Computed values

Calculations on Bi2O2S [P-3m1, trigonal] (-2% (0001) biaxial strain) with SOGGA11 yield an avg. in-plane stress (+ = tension) of -2.837 GPa. With DFT (r2SCAN), we obtain for Cd2SnGeP4 [I-4] an average electron effective mass of 0.09 mₑ. With DFT (PBEsol), we obtain for Ta2NbSi2 [P4/mbm, tetragonal] a mean density of states in a window of roughly ±0.2 eV centred on EF of 0.610 states/eV per atom, a shear modulus (VRH average) of 123.8 GPa, a Hill-averaged Young's modulus of 311.9 GPa, a C11 of 381.0 GPa, a C12 of 133.9 GPa and a C13 of 153.5 GPa. Calculations on Al3PAs2 [Imm2] with GFN1-xTB (tight binding) yield an elastic Debye temperature θD of 367.0 K. Calculations on Ta2Si3C5 [P3m1, trigonal] with MACE-MPA-0 (machine-learned potential) (remark: without LO-TO splitting) yield a maximum zone-center phonon frequency (no LO-TO splitting) of 743 cm^-1. With DFT (PBEsol), we obtain for ZnSnSb2 [I-42d, tetragonal] (+2.4% (001) biaxial strain) (remark: without LO-TO splitting) a maximum zone-center phonon frequency (no LO-TO splitting) of 192 cm^-1. With DFT (r2SCAN), we obtain for Ba2SiGeO6 [Fm-3m] a calculated density of 6.850 g/cc, a nearest-neighbor distance averaged over all atoms of 2.053 Å, a unit-cell edge length a of 7.703 Å and an average Ba-site bond length (12 nearest neighbors) of 2.724 Å. Calculations on VSe2 [P63/mmc, hexagonal] (in the VS2 lattice) with r2SCAN+D3(BJ) (remark: without LO-TO splitting) yield a maximum zone-center phonon frequency (no LO-TO splitting) of 385 cm^-1. Calculations on PbMgSnS3 [Imm2] with MACE-MPA-0 (machine-learned potential) yield a formation energy of -0.7 eV atom⁻¹. With DFT (r2SCAN), we obtain for Al5P3As2 [Imm2] a longest As–neighbour distance in the first coordination sphere of 2.452 Å. With MS0, we obtain for La2Pt [I4/mcm, tetragonal] a mean density of states in a window of roughly ±0.2 eV centred on EF of 0.993 states/eV per atom. Calculations on Sr2MnO3 [Immm] (+1% uniaxial strain along [010], other dimensions held) with DFT-LDA yield a mean density of states in a window of roughly ±0.2 eV centred on EF of 0.193 states/eV per atom, a spin polarization around the Fermi energy of -31.35 % and a maximum site-projected spin moment of 3.145 Bohr magnetons. Calculations on Mg3ZnTe4 [P-43m, cubic] (+4.5% equibiaxial strain in (111), other strain components zero) with hybrid DFT (HSE06) yield a calculated Eg (direct) of 2.283 eV. Calculations on Sr2LaFeO6 [Fm-3m, cubic] (in the Ba2LaFeO6 lattice) with hybrid DFT (HSE06) yield a calculated electronic band gap of 2.1 eV. Calculations on In4Se5S [Cm, monoclinic] (+1.2% axial strain in the [010] direction) with GLLB-SC yield a calculated electronic band gap of 1.3 eV. With DFT (r2SCAN), we obtain for YInSc2Te2 [P4mm, tetragonal] (+1.6% (001) biaxial strain) a V/N of 27 Å3/atom. Experimentally, SnS (alpha-SnS, orthorhombic Pnma) at ambient pressure has a smallest direct gap of 1.3 eV (single crystal, 300 K, spectroscopic ellipsometry). Calculations on orthorhombic SnS [Pnma, orthorhombic] (pressurized to 3 GPa) with DFT (PBEsol) yield a calculated Eg (direct) of 0.391 eV. Calculations on Ag5AlF8 [C2/m, monoclinic] with DFT (PBEsol) (remark: without LO-TO splitting) yield a maximum zone-center phonon frequency (no LO-TO splitting) of 568 cm^-1. Calculations on GaAl3SbAs3 [Pmm2, orthorhombic] with PET-MAD-S 1.6 (machine-learned potential) yield a longitudinal sound speed in the polycrystalline material of 5.129 km s⁻¹, a polycrystalline transverse sound velocity of 2.947 km s⁻¹ and an elastic Debye temperature θD of 336.1 K. With SevenNet-l3i5 (machine-learned potential), we obtain for NiCuGa [Amm2, orthorhombic] (remark: without LO-TO splitting) a maximum zone-center phonon frequency (no LO-TO splitting) of 318 cm^-1. With vdW-DF2, we obtain for TiS [P63/mmc] a lowest q = 0 optical phonon frequency ν_opt (minus sign if imaginary) of 206.1 cm^-1. With PET-MAD-S 1.6 (machine-learned potential), we obtain for Y2ScInN4 [P4/mmm, tetragonal] a lowest q = 0 optical phonon frequency ν_opt (minus sign if imaginary) of -81.20 cm^-1. With revTPSS, we obtain for Ni2B [C2/m, monoclinic] a mean density of states in a window of roughly ±0.2 eV centred on EF of 0.465 states/eV per atom. Calculations on Rb3NaH4Po4 [Imm2, orthorhombic] with DFT (PBEsol) (remark: without LO-TO splitting) yield a maximum zone-center phonon frequency (no LO-TO splitting) of 3961 cm^-1. Calculations on Zr4Se3S5 [Cm, monoclinic] with rVV10 yield an average electron effective mass of 0.50 mₑ. Calculations on NbW3CN3 [P-6m2] with DFT (r2SCAN) yield a unit-cell edge length a of 5.803 Å, a c-axis length of 2.846 Å, a calculated density of 13.97 g/cc and a nearest-neighbor distance averaged over all atoms of 2.194 Å. With DFT (r2SCAN), we obtain for Rb3AuI2 [Immm, orthorhombic] a calculated Eg (direct) of 3.773 eV. With DFT (r2SCAN), we obtain for Cs2HgGeSe4 [I-42m, tetragonal] (-1.2% axial strain in the [110] direction) a static relative permittivity of 10. With DFT (PBEsol), we obtain for Mg3Y3RhSi2 [P-62m, hexagonal] a bulk elastic modulus of 80 GPa. In the lab, unstrained Cu3AsS4 (phase not stated) shows a density of 4.37 g/cm³ (298 K, pycnometric). Calculations on Cu3AsS4 [P-43m] (+1% biaxial strain in the (111) plane) with DFT (r2SCAN) yield a unit-cell edge length a of 5.281 Å, a calculated density of 4.440 g/cc, a nearest-neighbor distance averaged over all atoms of 2.278 Å, a shortest bond length from S to its first coordination sphere of 2.274 Å, a longest S–neighbour distance in the first coordination sphere of 2.315 Å and an out-of-plane strain ε⊥ for the (111) orientation of -0.732 %. With hybrid DFT (HSE06), we obtain for Cu6Zn2N [P4/mmm, tetragonal] a calculated electronic band gap of 0.0 eV. Calculations on CaMgInZn3 [I4/mmm, tetragonal] with DFT (PBEsol) (remark: doubtful) yield a mean density of states in a window of roughly ±0.4 eV centred on EF of 0.311 states/eV per atom.